Simulation summary

rVV10 predicts that Ge3InGaTe6 [R3m] has an average volume per atom of 29.8 Å³ per atom. HSE gives NaTlSSe [I212121] an average volume per atom of 30.0 Å³ per atom. HSE06+D3(BJ) gives TiHf2Se3Te3 [P3m1, #156] (+3% strain applied along the [11-20] axis) an average volume per atom of 25.3 Å³ per atom. GGA-PBEsol gives B2AsP [P3m1, #156] (1:1 superlattice) an average volume per atom of 12.6 Å³ per atom. optB88-vdW predicts that SrNaP [F-43m, #216] has an average volume per atom of 28.9 Å³ per atom. r²SCAN gives MoPt3 [P63/mmc] an average volume per atom of 15.2 Å³ per atom. GGA-PBEsol predicts that GaAl2Ag3Se6 [P31m, #157] has an average volume per atom of 21.0 Å³ per atom. r²SCAN predicts that MoNb4 [I4/m, #87] (biaxially strained by +0.5% in the (001) plane) has an average volume per atom of 17.6 Å³ per atom. r2SCAN+SOC gives SnAgHf [P63mc, #186] an average volume per atom of 20.2 Å³ per atom. rVV10 predicts that Sn2S2SeTe [Pm, #6] has an average volume per atom of 26.9 Å³ per atom. r²SCAN gives GaIn4AsSb4 [R3m, #160] an average volume per atom of 32.6 Å³ per atom. MACE-MPA-0 (machine-learned potential) gives Mg2Ga [P4/nmm] an average volume per atom of 21.2 Å³ per atom. Experiment gives Mg2Ga (P-62c) a volume of 20.15 Å³/atom (diffraction). PET-OMAD-S+D3(BJ) (machine-learned potential) gives MgHgSe2 [Pmc21, #26] (biaxially strained by +1.2% in the (001) plane) an average volume per atom of 26.8 Å³ per atom. GGA-PBEsol predicts that CaCu2SiS4 [I-42m] has an average volume per atom of 19.1 Å³ per atom. mBEEF gives NaPt3B [P6/mmm] an average volume per atom of 14.3 Å³ per atom. Experiment gives it a volume of 14.67 Å³/atom (diffraction). LDA predicts that PbSrCl4 [R-3m, #166] (1:1 superlattice) has an average volume per atom of 26.7 Å³ per atom. HSE06+D3(BJ) predicts that V2HfS2Se3Te [Cm, #8] has an average volume per atom of 20.1 Å³ per atom. PET-OMAD-S (machine-learned potential) gives Li2PbO3 [C2/c] an average volume per atom of 12.7 Å³ per atom. HSE predicts that Mg4Al [Immm] has an average volume per atom of 21.4 Å³ per atom. HISS gives PbSnC2Si8 [P1, #1] an average volume per atom of 18.0 Å³ per atom. GGA-PBEsol predicts that NbV7Ru4 [Cm] has an average volume per atom of 13.4 Å³ per atom. r²SCAN gives stannite-type InMn2CuSe4 [I-42m, #121] (biaxially strained by -0.75% in the (001) plane) an average volume per atom of 24.6 Å³ per atom. GGA-PBEsol gives CuAg2AsS4 [I-42m, #121] an average volume per atom of 20.3 Å³ per atom. r2SCAN+D4 predicts that LiLa2CuO2S2 [P-4m2] has an average volume per atom of 16.9 Å³ per atom.